Crystal	Space group	Case	Method	Remark	Ionisation energy [eV]	observed
CuPt-ordered In2AsSb(11-20) surface	R3m, rhombohedral	t_film = 8.9 Å	WC	-	4.68	-
InAlPSb(11-20) surface	P3m1, trigonal	t_film = 4.3 Å	HSEsol	-	5.89	-
MgTe3(100) surface	P-42_1m, tetragonal	t_film = 15.5 Å	PBEsol	doubtful: the cells may differ in a second way, such as a distortion that only some of them made, so their differences needn't come from the stated change	4.80	-
β-SnF2	P212121	(001) surface, 12.4 Å film	PBEsol	-	5.61	-
2H-WS2	-	2D slab, thickness of 5 layers	LDA	-	5.28	WS2 (R3m): ionisation energy 5.74 eV (film, 1 layer)
t-BaSnF4	-	2D slab, number of layers: 1	PBE+D3	-	5.44	-
Bi2Se3	Pnma	(010) surface, 8.2 Å film	PBEsol	-	5.50	-
monoclinic InGaO3(100) surface	-	t_film = 12.7 Å	PBEsol	-	6.74	-
anatase HfO2(110) surface	-	t_film = 7.1 Å	LDA	-	6.29	-
Janus SnSSe	-	2D slab, thickness of 3 layers	RPBE+D3	doubtful	5.57	-
SrCaPCl(110) surface	P4/mmm, tetragonal	t_film = 9.1 Å	rSCAN	-	3.58	-
YNbO4(001) surface	P2/c, monoclinic	t_film = 10.5 Å	PBE	-	7.24	-
AlBN2	-	(11-20)-oriented film, approximately 9 Å thick, {110} in cubic notation, with phosphorus replacing the outermost nitrogen	PBE+D3(BJ)	-	5.30	-
monoclinic AlGaO3(100) surface	-	t_film = 20.9 Å	revPBE	-	6.84	-
InS	P6_3/mmc, hexagonal	2D slab, thickness of 3 layers	HSE06@PBE	-	6.43	-
CdTeMoO6	P-421m	sheet, 2 layers	optB88-vdW	-	8.28	-